Calculated properties

DFT-PBEsol run on ZnSiN2 in R-3m, at 2 GPa finished: lowest ω_opt(Γ) (< 0 if imaginary) = 100.0 cm⁻¹, average lattice thermal conductivity at 300 K = 13.74 W/m-K, κph(300 K) perpendicular to the c axis = 17.47 W/m-K, isotropic average of the lattice thermal conductivity tensor at 300 K in the absence of isotopic disorder = 14.08 W/m-K
DFT-PBEsol run on LaBiO2Cl2 in P4mm, No. 99 (remark: without LO-TO splitting) finished: maximum zone-center phonon frequency (no LO-TO splitting) = 462 cm⁻¹
DFT (LDA) run on Sn2C in Fm-3m finished: enthalpy of formation = 1.63 eV atom⁻¹
PET-MAD-S 1.6+D3(BJ) (machine-learned potential) run on LiCu2PSe4 in I-42m finished: lowest ω_opt(Γ) (< 0 if imaginary) = 54.54 cm⁻¹
HISS+SOC run on MgLi2SnTe4 in I-4, No. 82 (remark: doubtful) finished: average electron effective mass = 0.57 mₑ
r2SCAN+D4 run on CrVO4-type AlPO4 finished: volume = 9.5 Å3/atom [measured: AlPO4 (P3121): volume = 12.89 Å³/atom (diffraction)]
DFT-r2SCAN run on ordered Mg0.25Zn0.75S in P-43m, No. 215, lattice parameters set to Zn3CdS4 values finished: theoretical smallest valence-to-conduction band gap at the same k-point = 2.810 eV [measured: Mg0.25Zn0.75S (alloy, P63mc): band gap = 3.95 eV (film, 300 K, optical transmission)]
r2SCAN-L run on RhIn2 in P4/mmm finished: average electron speed at the Fermi level = 6.934 10⁵ m/s, energy relative to the I4/mcm phase = 2.56 meV per atom
rMS-RPBEl run on In5N3P2 in R-3m, No. 166 (remark: doubtful: it includes the strain energy of another functional's geometry) finished: enthalpy of formation = 0.43 eV atom⁻¹
WC run on BeMg3TeS3 in Cm, No. 8 (remark: doubtful: it includes the strain energy of another functional's geometry) finished: enthalpy of formation = -1.07 eV atom⁻¹
DFT-r2SCAN run on Al4NP2Sb in P-4m2, No. 115 (remark: without LO-TO splitting) finished: maximum zone-center phonon frequency (no LO-TO splitting) = 500 cm⁻¹
GLLB-SC run on ZnSiSb2 in I-42d, No. 122 (remark: doubtful) finished: average electron effective mass = 0.15 mₑ
DFT-r2SCAN run on ordered Ti0.5Hf0.5Ga3 in P4/mmm, No. 123 (remark: doubtful) finished: density of states within about 0.2 eV of the Fermi energy = 0.498 states/eV per atom
MS-PBEl run on BaSr2CaPt in P4/mmm, No. 123 finished: volume = 44.5 Å3/atom
DFT-HSE06 run on ordered Mg0.375Zn0.625S in P3m1, No. 156 finished: theoretical band gap = 3.53 eV
DFT-r2SCAN run on CGe2Si5 in I-42m, No. 121 finished: enthalpy of formation = 0.11 eV atom⁻¹
PET-OMat-S (machine-learned potential) run on MoMgZn2 in P4/mmm, No. 123 finished: enthalpy of formation = 0.10 eV atom⁻¹
Stillinger-Weber (force field) run on Cd3ZnSeTe3 in R3m, No. 160, (10-10)-plane biaxial strain: -2.25%, cell clamped out of plane finished: lowest ω_opt(Γ) (< 0 if imaginary) = 39.83 cm⁻¹
DFT-r2SCAN run on Mg2Ru2P in P4/mbm finished: enthalpy of formation = -0.47 eV atom⁻¹
DFT-r2SCAN run on Au2ZrP2 in P-3m1, No. 164 finished: density ρ = 9.863 g/cc, ⟨dNN⟩ = 2.500 angstrom, lattice parameter a = 4.052 angstrom, c lattice constant = 6.480 angstrom, average nearest-neighbor distance at the 4-coordinate Au site = 2.539 angstrom
DFT-HSE06 run on WMoSn in I4/mmm, No. 139, at a pressure of 4.5 GPa finished: lowest ω_opt(Γ) (< 0 if imaginary) = 66.84 cm⁻¹
SCAN run on Au4AgIn in C2/m, No. 12, ε_[001] = -0.8%, uniaxial finished: theoretical band gap = 0.00 eV
HSE12 run on A15 Fe in Pm-3n (remark: without LO-TO splitting) finished: maximum zone-center phonon frequency (no LO-TO splitting) = 377 cm⁻¹
DFT-PBEsol run on ZrSc2Pt3Pd3In3 in Imm2 finished: density of states within about 0.4 eV of the Fermi energy = 0.515 states/eV per atom
DFT-PBEsol run on Ba2Sr2AsSbBr2 in P2/m, No. 10 finished: Hill-averaged shear modulus GH = 15.14 GPa, aggregate Young's modulus Y (VRH) = 38.04 GPa, highest phonon frequency at q = 0 for the cell used in the calculation = 143.0 cm⁻¹, Sr4AsSbBr2–Ba4AsSbBr2 mixing energy (P2/m endmembers as reference) = 17.43 meV per atom, Poisson's ratio (Voigt–Reuss–Hill average) = 0.256, polycrystalline longitudinal elastic wave velocity vl = 3.180 km s⁻¹
DFT-HSE06 run on beta-cristobalite SiO2 in I-42d, No. 122 finished: theoretical band gap = 7.60 eV [measured: SiO2 (amorphous, fused silica): band gap = 8.7 eV]
DFT-r2SCAN run on ZrNbWPd in Immm, No. 71, ε_[010] = +2%, uniaxial finished: longest Pd–neighbour distance in the first coordination sphere = 3.385 angstrom, ⟨ε⊥⟩ = -0.642 %
optB88-vdW run on ordered ZnS0.4Se0.6 in R3m, No. 160 finished: theoretical smallest valence-to-conduction band gap at the same k-point = 1.288 eV [measured: ZnS0.4Se0.6 (alloy, F-43m): band gap = 2.83 eV (film, optical transmittance)]
DFT-PBEsol run on ordered VGe0.25Sn0.75 in P-43m, No. 215 (remark: not the ground state) finished: enthalpy of formation = 1.28 eV atom⁻¹
AM05 run on Ta6Cr2MoCo3 in Immm, No. 71 finished: density of states within about 0.4 eV of the Fermi energy = 0.789 states/eV per atom, spin polarization P close to the Fermi level = 17.03 %, maximum site-projected spin moment = 0.952 Bohr magnetons
DFT-HSE06 run on CuAg in P6/mmm, No. 191 finished: theoretical band gap = 0.00 eV
DFT-PBEsol run on RbAgZnS2 in C2/c, No. 15, lattice parameters set to RbNaZnS2 values (remark: without LO-TO splitting) finished: maximum zone-center phonon frequency (no LO-TO splitting) = 288 cm⁻¹